Computed values

WC predicts that Cu3InO2 (Pmma, No. 51) has a density of states N(E) averaged over approximately E_F ± 0.4 eV of 0.169 states/eV per atom.
PBE+D3(BJ) predicts that Al2B4N5As (P3m1, No. 156) (at the lattice parameters of Al2B4N5P) (remark: doubtful: the k-mesh, or the interpolation on it, may be too coarse) has a density of states N(E) averaged over approximately E_F ± 0.4 eV of 0.165 states/eV per atom.
vdW-DF gives V2HfWO8 (Cmmm, No. 65) (treated as non-magnetic) a density of states N(E) averaged over approximately E_F ± 0.4 eV of 0.720 states/eV per atom.
LAK gives CoMnSc12Te4 (P-62m, No. 189) (at a pressure of 8 GPa) a density of states N(E) averaged over approximately E_F ± 0.4 eV of 0.839 states/eV per atom.
WC gives CdSe (Fm-3m) (started as rocksalt) (remark: doubtful) a density of states N(E) averaged over approximately E_F ± 0.4 eV of 0.184 states/eV per atom.
r2SCAN gives Ti4S3SeTe4 (P3m1) a density of states N(E) averaged over approximately E_F ± 0.4 eV of 0.358 states/eV per atom.
PBEsol predicts that LiMo2O4 (Fd-3m) has a density of states N(E) averaged over approximately E_F ± 0.4 eV of 0.468 states/eV per atom.
LDA gives Ta3HfO8 (Cmmm, No. 65) (remark: doubtful) a density of states N(E) averaged over approximately E_F ± 0.4 eV of 0.800 states/eV per atom.
r2SCAN predicts that TaNb5As3P3 (Cm) has a density of states N(E) averaged over approximately E_F ± 0.4 eV of 0.241 states/eV per atom.
PBE predicts that ordered TiGe0.5Si1.5 (P2/c, No. 13) has a density of states N(E) averaged over approximately E_F ± 0.4 eV of 0.368 states/eV per atom.
r2SCAN predicts that PdAs (Cmc21) has a density of states N(E) averaged over approximately E_F ± 0.4 eV of 0.398 states/eV per atom.
PBE+D3(BJ) predicts that W2Hf2S7Se (Pm) has a density of states N(E) averaged over approximately E_F ± 0.4 eV of 0.523 states/eV per atom.
PBE predicts that dimolybdenum carbide (Pbcn, No. 60) has a density of states N(E) averaged over approximately E_F ± 0.4 eV of 0.577 states/eV per atom.
PBE gives orthorhombic TiNiSi (Pnma) (+2% biaxial strain in the (001) plane) a density of states N(E) averaged over approximately E_F ± 0.4 eV of 0.566 states/eV per atom.
LDA predicts that NiCu7In4 (P-3m1) (at 8 GPa) has a density of states N(E) averaged over approximately E_F ± 0.4 eV of 0.251 states/eV per atom.
PW91 gives As4AlGaN3P3 (P3m1, No. 156) a density of states N(E) averaged over approximately E_F ± 0.4 eV of 0.217 states/eV per atom.
PBE gives ullmannite nickel antimony sulfide ((001) biaxial strain, ε = +1.6%) a density of states N(E) averaged over approximately E_F ± 0.4 eV of 0.457 states/eV per atom.
SCAN gives ordered Zr0.5Ti0.5Nb2N3 (C2, No. 5) (at a pressure of 6 GPa) a density of states N(E) averaged over approximately E_F ± 0.4 eV of 0.348 states/eV per atom.
revTPSS predicts that TaTiW2O8 (Cm, No. 8) (at the lattice parameters of W2TiVO8) has a density of states N(E) averaged over approximately E_F ± 0.4 eV of 0.179 states/eV per atom.
PBEsol predicts that Ta2Sc3N3O4 (I-4m2, No. 119) has a density of states N(E) averaged over approximately E_F ± 0.4 eV of 0.410 states/eV per atom.
AM05 predicts that Ta3NbNi8 (P3m1) has a density of states N(E) averaged over approximately E_F ± 0.4 eV of 1.274 states/eV per atom.
rSCAN gives CuAl2-type chromium diantimonide (I4/mcm, No. 140) (treated as non-magnetic) a density of states N(E) averaged over approximately E_F ± 0.4 eV of 0.992 states/eV per atom.
PBEsol gives Ta2Si4CGe5 (P3m1, No. 156) a density of states N(E) averaged over approximately E_F ± 0.4 eV of 0.560 states/eV per atom.
r²SCAN+D3(BJ) gives K2AgF4 (Cmmm) (remark: doubtful: it relaxed to a cell whose proportions differ from the given one's by over 8%) a density of states N(E) averaged over approximately E_F ± 0.4 eV of 0.486 states/eV per atom.
PBE gives Al2CoRu (P4/mmm, No. 123) (ordered, space group P4/mmm, 33% unlike pairs) a density of states N(E) averaged over approximately E_F ± 0.4 eV of 0.554 states/eV per atom.
LDA predicts that FeCo3 (P-6m2) has a density of states N(E) averaged over approximately E_F ± 0.4 eV of 1.097 states/eV per atom, a spin polarization near E_F of -61.20 % and a largest atomic spin magnetic moment of 2.525 μ_B.
r²SCAN+D3(BJ) predicts that NbMoS3Se (P3m1) (at 6 GPa) (remark: doubtful) has a density of states N(E) averaged over approximately E_F ± 0.4 eV of 0.342 states/eV per atom.
WC gives W3HfC2 (P6_3/mmc, No. 194) ((0001) biaxial strain, ε = -1%) a density of states N(E) averaged over approximately E_F ± 0.4 eV of 0.698 states/eV per atom, an E_strained − E_unstrained of 3.615 meV atom⁻¹ and a mean in-plane stress σ_∥ (positive = tensile) of -4.446 GPa.
PBEsol gives Chevrel-phase Mo6BaS8 ((0001) biaxial strain, ε = +1.6%) (remark: doubtful) a density of states N(E) averaged over approximately E_F ± 0.4 eV of 0.489 states/eV per atom.
PBE predicts that TiNb6N7 (R-3m) has a density of states N(E) averaged over approximately E_F ± 0.4 eV of 0.464 states/eV per atom.
LDA predicts that ordered TlGaSe1.5Te0.5 (P3m1, No. 156) has a density of states N(E) averaged over approximately E_F ± 0.4 eV of 0.104 states/eV per atom.
When PtCo (P4/mmm) is measured, the ordered moment is 1.7 μB (for Co, on a powder). rSCAN gives L10 PtCo (P4/mmm, No. 123) (FM ordering) a density of states N(E) averaged over approximately E_F ± 0.4 eV of 0.868 states/eV per atom, a spin polarization near E_F of -68.99 % and a largest atomic spin magnetic moment of 2.242 μ_B.